{"formula": "O₇S₂Zn", "sg": "#2", "xc": "hybrid DFT (HSE06)", "calculated band gap [eV]": 7.0}
{"formula": "HfLa₂O₅", "sg": "#62", "xc": "hybrid DFT (HSE06)", "calculated band gap [eV]": 5.6}
{"formula": "CdCu₂GeSe₄", "sg": "#7", "xc": "hybrid DFT (HSE06)", "calculated band gap [eV]": 0.9, "lab value": "CdCu2GeSe4 (I-42m): band gap = 1.29 eV (300 K)"}
{"formula": "Cd₅Cl₁₂Sr", "sg": "#12", "xc": "hybrid DFT (HSE06)", "calculated band gap [eV]": 5.0}
{"formula": "F₆NO₂P", "sg": "#65", "xc": "r²SCAN+rVV10", "calculated band gap [eV]": 3.8}
{"formula": "ClNdO", "sg": "#129", "xc": "hybrid DFT (HSE06)", "remark": "4f levels left out", "calculated band gap [eV]": 6.1, "lab value": "ClNdO (P4/nmm): band gap = 4.57 eV (nanostructure)"}
{"formula": "Ir₃Th₇", "sg": "#186", "xc": "DFT (r2SCAN)", "calculated band gap [eV]": 0.0, "lab value": "band gap = 0 eV (D10_2, a metal, no gap)"}
{"formula": "Br₆Cu₂V", "sg": "#15", "xc": "r²SCAN+U+rVV10", "calculated band gap [eV]": 0.0}
{"formula": "Ag₂Br₈IrRb", "sg": "#2", "xc": "hybrid DFT (HSE06)", "calculated band gap [eV]": 0.0}
{"formula": "Cl₆Cs₂GaK", "sg": "#225", "xc": "r²SCAN+rVV10", "calculated band gap [eV]": 4.1}
{"formula": "Br₆CoV", "sg": "#12", "xc": "hybrid DFT (HSE06)", "calculated band gap [eV]": 1.5}
{"formula": "BrCs₂F", "sg": "#129", "xc": "hybrid DFT (HSE06)", "calculated band gap [eV]": 5.5}
{"formula": "Ca₂Pt₂Sn", "sg": "#71", "xc": "hybrid DFT (HSE06)", "calculated band gap [eV]": 0.0}
{"formula": "BaV2F6", "sg": "P-31m", "xc": "hybrid DFT (HSE06)", "calculated band gap [eV]": 3.4}
{"formula": "FeNi₄Ti₅", "sg": "#123", "xc": "DFT (r2SCAN)", "calculated band gap [eV]": 0.0}
{"formula": "Ca₂FSb", "sg": "#64", "xc": "r²SCAN+rVV10", "calculated band gap [eV]": 1.2}
{"formula": "Bi₁₄Br₁₆Pd", "sg": "#2", "xc": "hybrid DFT (HSE06)", "calculated band gap [eV]": 1.6}
{"formula": "Sc2S3", "sg": "P-3m1", "xc": "hybrid DFT (HSE06)", "calculated band gap [eV]": 2.5, "lab value": "Sc2S3 (Fddd): band gap = 2.8 eV"}
{"formula": "O₁₆P₄Sm₃Tb", "sg": "#8", "xc": "DFT (r2SCAN)", "remark": "4f levels left out", "calculated band gap [eV]": 6.4}
{"formula": "MnS₃Zn₂", "sg": "#9", "xc": "hybrid DFT (HSE06)", "calculated band gap [eV]": 3.5}
{"formula": "Ba₂Ir₁₂Si₇", "sg": "#174", "xc": "DFT (r2SCAN)", "calculated band gap [eV]": 0.0}
{"formula": "LiLuP2S6", "sg": "C2/c", "xc": "hybrid DFT (HSE06)", "calculated band gap [eV]": 3.8}
{"formula": "Mn₂ScTe₆Tl₃", "sg": "#12", "xc": "hybrid DFT (HSE06)", "calculated band gap [eV]": 0.0}
{"formula": "Ag₂GeO₃", "sg": "#36", "xc": "hybrid DFT (HSE06)", "calculated band gap [eV]": 1.2, "lab value": "Ag2GeO3 (phase not stated): band gap = 1.8 eV"}